| Compound | Symmetry | System | measured | Theory | Remark | Calculated bandgap energy [eV] |
|---|---|---|---|---|---|---|
| Mo4SiC2P | P-6m2 | - | - | v2-sregTM | - | 0.00 |
| GaIn3As2Sb2 | Pm | - | - | rSCAN | - | 0.00 |
| RuInS4 | P2_1/c | - | - | HSE06 | - | 0.00 |
| IrCu5 | R32 | -2.25% biaxial strain parallel to (10-10) | - | HSE06 | - | 0.00 |
| In5N2As2Sb | Cm | - | - | WC | - | 0.00 |
| orthorhombic AgCNS | - | +2% strain along [001], no Poisson relaxation | AgCNS (C2/c): band gap 3.4 eV (powder, nanostructure, diffuse reflectance) | AM05 | - | 2.60 |
| NaCu2LaP2 | P-3m1 | - | - | LDA | - | 0.00 |
| Sr2BiTaO6 | Fm-3m | at the lattice parameters of Ba2BiTaO6 | - | MGGAC | - | 2.73 |
| enargite-type Cu3PSe4 | - | +2% [100] uniaxial strain | unstrained Cu3PSe4 (Pmn21): band gap 1.35 eV (optical band gap) | GW (G₀W₀@r²SCAN) | doubtful: the result may owe much to the strain of another method's geometry | 0.60 |
| PbCdSe2 | P3m1 | - | - | HSE06@PBE | - | 1.50 |
| SrRu2Ga5 | Immm | on the lattice of SrCo2Ga5 | - | r2SCAN | - | 0.00 |
| Au3Ga | Immm | - | - | optB88-vdW | - | 0.00 |
| stannite Cu2CdSiTe4 | I-42m | +1.2% biaxial strain in the (110) plane | - | HSE06 | doubtful: the k-points may have missed a band edge, or a crossing of bands | 1.21 |
| Na2BaMnP2O8 | P-3m1 | - | - | r²SCAN50 | - | 9.33 |
| BaNiC2O6 | R-3m | - | - | HISS | not the ground state | 5.95 |
| CsHgN3O6 | R3 | - | - | rSCAN | - | 1.64 |
| C18H10Cl2O2S2 | P-1 | at a pressure of 4 GPa | C18H10Cl2O2S2 (P-1) at ambient pressure: optical gap 2.08 eV (295 K, optical spectroscopy) | mBJ | - | 1.60 |
| Cr2NiPt5 | I4/mmm | - | - | HSE06 | - | 0.00 |
| BaNiO3 | P6_3mc | - | - | HSE06 | - | 3.15 |
| BaSr2FeO5 | Immm | ferromagnetic order | - | r2SCAN | - | 0.00 |
| LaSc2Si4 | Immm | -1.5% biaxial strain parallel to (001) | - | rSCAN | - | 0.00 |
| TiPtGa | P6_3/mmc | - | - | HSE06 | - | 0.00 |
| In3AlAs2Sb2 | Pmm2 | - | - | r2SCAN | - | 0.25 |
| MgSc2SiSe6 | R-3 | - | - | r2SCAN | - | 0.96 |